Calculated properties

DFT-PBEsol gives RuVO4 (Cmmm) (+3% biaxial strain in the (001) plane) a cell parameter a of 6.716 Å, a b-axis length of 6.820 Å, a c lattice constant of 2.683 Å, a density ρ of 5.837 g cm⁻³, a mean NN distance of 1.930 Å and a distance from vanadium to the closest atom in its first coordination shell of 1.904 Å.
DFT-r2SCAN gives orthorhombic Ga₂AlAs₃ (Imm2, #44) (+1.5% biaxial strain in the (001) plane, other dimensions held) a strain-induced change in total energy of 5.221 meV atom⁻¹ and a ⟨σ∥⟩ (tension positive) of 2.368 GPa.
DFT (LDA) predicts that rhombohedral ScZnAlO₄ (R3m, #160) (+1.5% biaxial strain in the (0001) plane) has an out-of-plane strain normal to (0001) of -1.311 %.
TPSS gives cubic SrSnO3 (Pm-3m) (-1% uniaxial strain along [111]) a hole effective mass mh* harmonically averaged over directions of 0.996 m0, a strain-induced change in total energy of 1.002 meV atom⁻¹ and a tension-positive uniaxial stress of -2.184 GPa.
PET-OMAD-S+D3(BJ) (machine-learned potential) predicts that rhombohedral BaCdF₂Cl₂ (R-3m, #166) (on the lattice of BaHgF2Cl2) (remark: without LO-TO splitting) has a highest-frequency Γ mode without LO–TO splitting of 338 1/cm.
PBE+D3(BJ) gives Sb2SSeI2 (P21/m) (-0.8% uniaxial strain along [001]) a mean atomic volume of 30 Å^3/atom.
DFT-PBEsol predicts that cubic NaBiHfTiO₆ (F-43m, #216) has a lowest Γ-point phonon frequency excluding acoustic modes (imaginary reported as negative) of -268.8 1/cm.
PBE+D3 predicts that tetragonal TlNa₂AgO₂ (I4mm, #107) has a mean atomic volume of 18 Å^3/atom.
DFT-r2SCAN gives tetragonal BaCaMn₂Bi₄ (P4mm, #99) (remark: not the ground state; doubtful: it includes the strain energy of another functional's geometry) a ΔEf of -0.5 eV per atom.
DFT-PBE predicts that 2H-GaP (+3% biaxial strain in the (0001) plane) has a lowest Γ-point phonon frequency excluding acoustic modes (imaginary reported as negative) of 78.51 1/cm.
DFT-r2SCAN gives pyrochlore Y₂Zr₂O₇ (-1.6% biaxial strain in the (001) plane) a mean atomic volume of 13 Å^3/atom.
DFT-PBEsol predicts that a nanosheet of Ga₂SeS (remark: doubtful) has an ionization energy of 6.0 eV.
DFT-PBE predicts that a nanosheet of MoSeTe (+3% biaxial strain in its plane) (remark: doubtful) has an ionization energy of 5.5 eV.
revTPSS predicts that tetragonal Mo₃Al₅ (P4/mmm, #123) has an electronic density of states near the Fermi level (within about 0.2 eV) of 0.674 states/eV per atom.
Experiment gives SiO2 (P6222) at ambient pressure a volume of 13.23 Å³/atom (diffraction). non-SCC DFTB (tight binding) gives high quartz (SiO₂) (at 4 GPa) a mean atomic volume of 13 Å^3/atom.
DFT-PBEsol predicts that NiAs-type PtSn (remark: without LO-TO splitting) has a highest-frequency Γ mode without LO–TO splitting of 190 1/cm.